- In<sub>3</sub>AlN<sub>4</sub> (Cm), He<sub>i</sub> defect: r2SCAN meta-GGA E<sub>b</sub> of one added He atom -1.31 eV, volume occupied by a single inserted He atom 3.2 Å3, change in total cell magnetisation on addition of one helium atom 0.00 μ_B
- Ti2SiC (P63/mmc), dilute Cd solute: r2SCAN meta-GGA solution energy of Cd 0.94 eV, heat of solution of cadmium at its solubility limit 0.94 eV, lattice volume change per dissolved cadmium atom 8.4 Å3
- Li<sub>4</sub>Hf<sub>3</sub>S<sub>8</sub> (R-3m): r²SCAN+rVV10 shear modulus 35 GPa, modulus of elasticity 88 GPa
- KMgSb (P4/nmm): DFT (PBEsol) atomic volume 31.2 Å³ per atom; vs experimental value: volume = 31.65 Å³/atom (diffraction)